Simulation summary

According to r2SCAN, LuLi3At6 (C2/m, no. 12) has a r2SCAN high-frequency relative permittivity of 4.70.
According to PBEsol, the TcCa2C2 (010) surface (Pnma, no. 62) has a surface energy per unit area of 1.1 J/m2.
According to r2SCAN, of the electrons alone, at long wavelengths, Re2TlKO8 (P21, no. 4) has a birefringence Δn of 0.045 and a real part of the refractive index of 1.700.
According to r2SCAN, MgCu2O4 (I41/a, no. 88) has a net spin moment of 0.0 Bohr magnetons per atom.
At the r2SCAN level, Al5Ag (P63/mmc, no. 194) shows a formation energy from the elements of 0.0 eV/atom.
According to r2SCAN, the Cu2Ni2MnGd (131) surface (Cmmm, no. 65) has an electron work function of 3.9 eV.
According to r2SCAN+U+rVV10, Mn2CdPb2Se3Br4 (C2/m, no. 12) has a bulk modulus B_0 of 41 GPa.
According to r2SCAN+rVV10, CuNOF4 (C2/m, no. 12) has a shear modulus μ of 22 GPa and a Young's modulus of 56 GPa.
According to r2SCAN, GaMo2B (P63/mmc, no. 194) (spin-orbit: if heavy) has an ω_log (r2SCAN, with any SOC correction) of 20.9 meV and a λ⟨ω²⟩ (r2SCAN, with any SOC correction) of 414 meV².
According to Boltzmann equation in PET-MAD, on a structure that the potential relaxed and DFT didn't, ScCdCuO3 (R3m, no. 160) (temperature: 300) has an orientationally averaged κ_ph at T = 300 K from the BTE with MLIP force constants of 3.99 W m⁻¹ K⁻¹, a κ_ph at 300 K along the most thermally conductive direction, from the BTE using a machine learning potential (MLP) of 4.42 W m⁻¹ K⁻¹, a lowest directional lattice thermal conductivity at 300 K from the Boltzmann transport equation with a machine-learning interatomic potential of 3.77 W m⁻¹ K⁻¹, a lattice thermal conductivity anisotropy ratio κ_max/κ_min at 300 K (BTE, machine-learned potential) of 1.17, an isotopically pure mean κ_L at 300 K (MLIP, BTE) of 4.01 W m⁻¹ K⁻¹ and a mean relative phonon linewidth at 300 K (BTE, machine-learning potential) of 2.82 %.
At the r2SCAN level, ReMo3C4 (P-6m2, no. 187) shows an atomic volume of 10 Å3/atom.
At the r2SCAN+rVV10 level, Be4CdTe5 (P-4m2, no. 115) shows a bulk modulus B_0 of 57 GPa.
At the HSE06 level, CsBi3Ge2As6O24 (P-3) shows a theoretical direct gap E_g^dir of 4.63 eV.
At the r2SCAN level, Ra3SiO (Pnma, no. 62) shows a bulk modulus B_0 of 36 GPa.
At the r2SCAN level, Be3SiP2Se2 (P-4m2, no. 115) (temperature: 300, grain: 20) shows a lattice thermal conductivity κ_L in the c direction at 300 K from the phonon BTE with the r2SCAN functional of 42.20 W m⁻¹ K⁻¹.
According to r2SCAN, ordered BeGe0.5Si0.5N2 (Pc, no. 7) has a shear modulus μ of 171 GPa and a Young's modulus of 409 GPa.
According to r2SCAN, the AlIrCa (101) surface (Pnma, no. 62) has an electron work function of 2.8 eV.
At the r2SCAN level, Pd3Fe (Pmmn, no. 59) shows a net spin moment of 1.1 Bohr magnetons per atom. When Pd3Fe (Cu3Au type, Pm-3m) is measured, the saturation moment per atom is 1.1 μB (atomically ordered, low temperature).
According to r2SCAN, FeGa2N3 (Cmc21) (remark: without LO-TO splitting) has a highest-frequency Γ mode without LO–TO splitting of 688 cm^-1.
At the r2SCAN level, cubic pyrochlore Y2Ge2O7 shows a ρ of 5.93 g/cm³, a signed distance to the hull of all other phases (positive above) of -48 meV atom⁻¹ and a cohesive energy of 6.12 eV/atom.
At the r2SCAN level, ordered MgSiAs1.5P0.5 (C2, no. 5) shows a bulk modulus B_0 of 69 GPa.
According to r2SCAN, SnPdTm (Pnma, no. 62) has an atomic volume of 21 Å3/atom.
At the HSE06 level, Cu4Al4Si7P12Se4 (P1) shows an atomic volume of 19 Å3/atom.
At the r2SCAN+rVV10 level, Cu3K2S2F (R-3m, no. 166) shows an atomic volume of 21 Å3/atom.
According to r2SCAN+U, WAu4O5 (I4, no. 79) has a net spin moment of 0.0 Bohr magnetons per atom.
According to HSE06, Cs5GeSb2As (Pnma, no. 62) has a theoretical band gap of 1.1 eV.
At the r2SCAN level, CoBaN (Pnma, no. 62) (temperature: 300) shows a fractional four-phonon contribution to the inverse lifetime of heat-carrying phonons at 300 K from Boltzmann transport theory at the r2SCAN level of 4.7 % and a r2SCAN BTE mean free path Λ_50 at 50% thermal conductivity accumulation at 300 K of 32.8 nm.
At the r2SCAN level, OsRuRe (P21/m, no. 11) shows a 1/α at 30.4 nm (TDDFT) of 24.2 nm, a 1/α at 58.4 nm (TDDFT) of 3.7 nm, a 30.4 nm reflectivity calculated with time-dependent DFT of 0.86 % and a 58.4 nm reflectivity calculated with time-dependent DFT of 42.4 %.
At the r2SCAN+rVV10 level, ordered MgIn2Se1.5S2.5 (Cm, no. 8) shows a formation energy from the elements of -1.0 eV/atom.
According to r2SCAN+rVV10, BiTeI (R-3m) has a formation energy from the elements of -0.4 eV/atom. Measurements on BiTeI (P3m1) find a formation enthalpy of -82.58 kJ/mol (298 K, EMF data of Aliev and Babanly 2008).
At the r2SCAN level, Ir4ZnAl3 (Im-3m) shows a bulk modulus B_0 of 249 GPa.
At the r2SCAN+rVV10 level, PtSrH4 (P4/mmm, no. 123) shows a formation energy from the elements of -0.5 eV/atom.